{"compound": "Ge₃Si₃N₈", "space_group": "C2", "system": "-3% biaxial strain parallel to (100), zero out-of-plane strain", "method": "HSE06@PBE", "theoretical E_gap [eV]": 4.98}
{"compound": "GeZrO₄", "space_group": "P-4m2", "lab value": "GeZrO4 (I41/a): volume 10.41 Å³/atom (diffraction)", "method": "PBEsol", "V/N [Å³ per atom]": 10.6}
{"compound": "Mo₄S₅Se₃", "space_group": "Cm", "system": "-3.6% equibiaxial strain in (100)", "method": "PBE+D3(BJ)", "remark": "doubtful", "CBM effective mass [m₀]": 0.44}
{"compound": "Sn₂Ge₃C₇", "space_group": "P3m1", "method": "r²SCAN", "calculated density [g/cm³]": 5.822, "nearest-neighbor distance averaged over all atoms [Å]": 1.808, "a [Å]": 3.048, "cell parameter along the c axis [Å]": 19.11, "average nearest-neighbor distance at the 4-coordinate C site [Å]": 1.868}
{"compound": "SiO2", "space_group": "Cc", "system": "-4.5% uniaxial strain along [100], other dimensions held", "lab value": "unstrained SiO2 (amorphous, fused silica): band gap 8.9 eV", "method": "PBE+D3", "theoretical E_gap [eV]": 5.84}
{"compound": "Ni₂CoHfSi₄", "space_group": "Pm", "method": "r²SCAN", "V/N [Å³ per atom]": 13.1}
{"compound": "NiFeMn₂", "space_group": "P2/m", "method": "PBE", "remark": "doubtful", "a [Å]": 4.367, "b-axis length [Å]": 2.525, "cell parameter along the c axis [Å]": 4.378, "calculated density [g/cm³]": 8.216, "nearest-neighbor distance averaged over all atoms [Å]": 2.506, "conventional unit cell angle β [deg]": 110.1}
{"compound": "RuNi3Si8", "space_group": "P4/mmm", "method": "GFN1-xTB (tight binding)", "V/N [Å³ per atom]": 15.2}
{"compound": "cubic Ag2O", "space_group": "Pn-3m", "system": "-1.5% biaxial strain in the (001) plane, other dimensions held", "method": "SCAN", "elastic strain energy [meV per atom]": 5.714, "direction-averaged in-plane stress σ_ip (positive for tension) [GPa]": -3.005}
{"compound": "Hg₆Si₂O₇", "system": "nanosheet, uniaxial ε = -1.2% along the shortest lattice translation", "method": "PBE", "electron affinity χ [eV]": 3.58}
{"compound": "K3BiSbCl9", "space_group": "P3m1", "method": "PBE", "V/N [Å³ per atom]": 34.3}
{"compound": "HgTlPt₂Mg₂Si₂", "space_group": "P3m1", "system": "+1.6% equibiaxial strain in (0001)", "method": "SevenNet-l3i5 (machine-learned potential)", "elastic strain energy [meV per atom]": 4.321, "direction-averaged in-plane stress σ_ip (positive for tension) [GPa]": 2.091}
{"compound": "V₂YLaO₆", "space_group": "Pmn2₁", "system": "strained +3% in shear between [001] and [100]", "method": "PBEsol", "magnetization M [μB/atom]": 0.40}
{"compound": "MgZnO2", "space_group": "P4/mmm", "method": "PBEsol", "static dielectric constant ε_0": 16.1}
{"compound": "SnHfSi2O8", "space_group": "Pmmm", "system": "on the lattice of SnGeSi2O8", "method": "PBE", "theoretical E_gap [eV]": 1.96}
{"compound": "Al₂Ga₃In₃N₈", "space_group": "Cm", "system": "+3% equibiaxial strain in (100)", "method": "PBE", "harmonic mean of the directional hole effective masses [m₀]": 0.353, "elastic strain energy [meV per atom]": 21.61, "direction-averaged in-plane stress σ_ip (positive for tension) [GPa]": 8.439}
{"compound": "HgCdTe₂", "space_group": "P3m1", "system": "uniaxially strained by -1.2% along [1-100]", "method": "PBE", "elastic strain energy [meV per atom]": 0.556, "uniaxial stress σ (positive in tension) [GPa]": -0.398}
{"compound": "Ti₂ZrBa₃O₉", "space_group": "Amm2", "method": "PBE", "a [Å]": 4.101, "b-axis length [Å]": 17.49, "cell parameter along the c axis [Å]": 5.853, "calculated density [g/cm³]": 5.878, "nearest-neighbor distance averaged over all atoms [Å]": 2.135, "minimum first-shell distance around Zr [Å]": 2.049}
{"compound": "SnZn₂PCl₃", "space_group": "P4/mmm", "method": "PET-MAD-S 1.6 (machine-learned potential)", "remark": "without LO-TO splitting", "highest-frequency Γ mode without LO–TO splitting [1/cm]": 232}
{"compound": "Sn₂TiZrS₈", "system": "nanosheet", "method": "PBEsol", "electron affinity χ [eV]": 5.77}
{"compound": "Cu3Au-type PtNi₃", "lab value": "saturation moment per atom 0.415 μB (Cu3Au type, 0 K, ordered state)", "method": "PBEsol", "remark": "doubtful", "magnetization M [μB/atom]": 0.55}
{"compound": "rutile VO₂", "method": "PBEsol", "magnetization M [μB/atom]": 0.33}
{"compound": "WTaS₂Se₂", "space_group": "P-6m2", "system": "uniaxially strained by +0.8% along [11-20]", "method": "PBE+D3(BJ)", "electronic DOS in a window of about ±0.2 eV centered on the Fermi energy [states/eV per atom]": 0.440}
{"compound": "Al₂ZnSe₄", "space_group": "I-4", "system": "uniaxially strained by -2% along [001]", "method": "r²SCAN", "remark": "without LO-TO splitting", "highest-frequency Γ mode without LO–TO splitting [1/cm]": 374}
{"compound": "Mg3FeTe4", "space_group": "P-4m2", "method": "LDA", "V/N [Å³ per atom]": 30.2}
{"compound": "IrLaP", "space_group": "I4₁md", "system": "-2.25% biaxial strain parallel to (110), zero out-of-plane strain", "method": "PBEsol", "electronic DOS in a window of about ±0.2 eV centered on the Fermi energy [states/eV per atom]": 0.633, "elastic strain energy [meV per atom]": 22.85, "direction-averaged in-plane stress σ_ip (positive for tension) [GPa]": -8.528}
{"compound": "W₃Ti₂", "space_group": "Fmmm", "method": "EAM (force field)", "V/N [Å³ per atom]": 16.6}
{"compound": "Pb2LaNbO6", "space_group": "Pmm2", "method": "r2SCAN+rVV10", "remark": "doubtful", "harmonic mean of the directional hole effective masses [m₀]": 0.919}
{"compound": "body-centered cubic Pd", "lab value": "Pd (Fm-3m): volume 14.71 Å³/atom (diffraction)", "method": "GFN1-xTB (tight binding)", "V/N [Å³ per atom]": 15.8}
{"compound": "PtPdSi", "space_group": "P-62m", "method": "PBE", "V/N [Å³ per atom]": 14.7}
{"compound": "GeSi₄", "space_group": "Cm", "system": "-0.5% equibiaxial strain in (100)", "method": "PBE", "theoretical direct gap E_g,dir [eV]": 0.929}
{"compound": "TiSe", "space_group": "Pnma", "system": "uniaxially strained by +2.4% along [100]", "lab value": "TiSe (Pnma): a = 6.462, b = 3.494, c = 6.222 Å (diffraction, on the paper's own axes)", "method": "PBEsol", "a [Å]": 6.556, "b-axis length [Å]": 3.387, "cell parameter along the c axis [Å]": 6.096, "calculated density [g/cm³]": 6.225, "nearest-neighbor distance averaged over all atoms [Å]": 2.525, "minimum first-shell distance around Se [Å]": 2.525}